Computed values

Crystal, Space group, System, Functional, Remark, Bulk modulus [GPa], lab value
CoPt2Ni3Si6, P4mm, -, MACE-MPA-0 (machine-learned potential), -, 193, -
rhombohedral Cl6 In2 K1 La1, "R3, #146", -, DFT (r2SCAN), -, 11, -
tetragonal Ag1 W1 Zr2, "P4/mmm, #123", -, MACE-MPA-0 (machine-learned potential), -, 113, -
orthorhombic Ge1 Li2 S4 Zn1, "Aem2, #39", -, SevenNet-l3i5+D3(BJ) (machine-learned potential), -, 49, -
Pb4Sn3S6Se, Cm, -, PET-OMAD-S (machine-learned potential), -, 51, -
tetragonal Cu1 Ni5 Zn2, "I4/mmm, #139", -, MACE-MPA-0 (machine-learned potential), -, 155, -
Ni4AuSn, C2/m, -, SevenNet-0 (machine-learned potential), -, 156, -
tetragonal Ag12 Nb1 Sb2 Zr1, "I4/mmm, #139", -, DFT-PBEsol, -, 108, -
Cu6AlSn, P-6m2, on the lattice of Cu6InSn, DFT (r2SCAN), -, 96, -
cubic Ag1 La1 Pt4, "F4̄3m, #216", -, DFT-PBEsol, -, 181, -
tetragonal Re1 Ta2, "I4/mmm, #139", with the lattice vectors of Ta₂Cr, DFT (r2SCAN), -, 329, -
tetragonal Al2 Co3 Ti1, "P4/mmm, #123", -, DFT (r2SCAN), doubtful, 179, -
monoclinic H1 K1 Se1, "P2₁/m, #11", -, BEEF-vdW, doubtful: it relaxed to a cell whose proportions differ from the given one's by over 8%, 12, -
CdZn4S2Se3, I-4m2, -, DFT-PBEsol, -, 67, -
monoclinic ordered Sn₀.₂₅Si₀.₇₅O₂, "C2, #5", -, MACE-MPA-0 (machine-learned potential), -, 30, -
orthorhombic Ag1 Sb1 Te2, "Cmmm, #65", -, WC, -, 66, "Ag1 Sb1 Te2 (rocksalt (B1), disordered Ag/Sb, Fm-3m): bulk modulus 45 GPa (powder, 300 K, high-pressure X-ray diffraction)"